Calculated properties

iron chromium sulfide [C2/m] was studied in r²SCAN, where its heat of formation equals -0.90 eV atom⁻¹. In the lab, FeCr2S4 (Fd-3m) shows a formation enthalpy of -488.4 kJ/mol (powder, 298.15 K, solid-state galvanic cell EMF).